Calculated properties

As measured, C8H12N4 (P-1) at ambient pressure has a volume of 9.86 Å³/atom (183 K, diffraction). We ran r2SCAN+D3(BJ) on C8H12N4 (P-1) (at 2 GPa) and found that its volume is 8.1 Å³ per atom.
When Fe5Pt2PdNi2 (P4/mmm) (+1.2% biaxial strain in the (100) plane) is calculated with MACE-MPA-0 (machine-learned potential), the volume is 13.3 Å³ per atom.
When C2H6Zn (P21/c) (at 1 GPa) is calculated with LDA, the electron effective mass is 0.87 electron masses.
We ran M11-L on NbW2S5Te (Cm) and found that its density of states within about 0.2 eV of the Fermi level is 0.331 states/eV per atom.